Sn3S2Se (P-3m1), at the lattice parameters of Pb3S2Se; DFT-LDA; elastic constant C44: 43.01 GPa; Poisson's ratio (Hill average): 0.225; longitudinal speed of sound in a polycrystal: 4.082 km/s; transverse speed of sound in a polycrystal: 2.431 km/s; elastic Debye temperature: 269.4 K
MnCoGe (P63/mmc), +1% biaxial strain in the (0001) plane; PET-OMat-S (machine-learned potential); energy relative to the unstrained cell: 2.694 meV/atom; mean in-plane stress, positive in tension: 3.447 GPa
Ti2CSi (Pmc2_1); RPBE (remark: doubtful); density of states within about 0.2 eV of the Fermi level: 0.268 states/eV per atom
ordered GaSb0.5As0.5 (C2/m); GGA-PBEsol; calculated band gap: 0.00 eV [experimental value: GaSb0.5As0.5 (alloy, F-43m): band gap 0.81 eV]
PbO, free-standing 2D crystal, biaxially strained in plane by +0.5%; TPSS; ionization potential: 4.51 eV
ordered Hf0.75Zr0.25O2 (Cmmm); GGA-PBEsol; formation energy: -3.59 eV/atom
NbBiC2 (P6_3mc), 1 GPa; r²SCAN+D3(BJ)-ATM; electron effective mass: 0.41 m_e
CdO, free-standing 2D crystal, biaxially strained in plane by +2.4%; GGA-PBE; mean distance to the nearest neighbour: 2.293 Å; height between the outermost atoms: 0.000 Å; shortest distance from Cd to its first shell of neighbours: 2.293 Å; longest distance from Cd to its first shell of neighbours: 2.293 Å
SnSSe (Cm), ε_biax = -2% in the (001) plane; DFT-LDA; calculated band gap: 0.51 eV [experimental value: SnSSe (alloy, P-3m1): band gap 1.59 eV (nanostructure, diffuse reflectance)]
YInN2 (R-3m); PET-OMat-S (machine-learned potential); shear modulus (Hill average): 73.15 GPa; Young's modulus (Hill average): 189.1 GPa; elastic constant C11: 291.6 GPa; elastic constant C12: 94.23 GPa; elastic constant C13: 82.04 GPa; elastic constant C33: 269.4 GPa
fluorite-type NiSi2, uniaxial [001] strain of -1.5%; GGA-PBEsol; density of states within about 0.2 eV of the Fermi level: 0.294 states/eV per atom; mean Fermi velocity: 6.613 10⁵ m/s; energy relative to the unstrained cell: 0.658 meV/atom; uniaxial stress, positive in tension: -1.041 GPa
AlB5P6 (P-6m2); PBE+D3(BJ); volume: 16.9 Å³/atom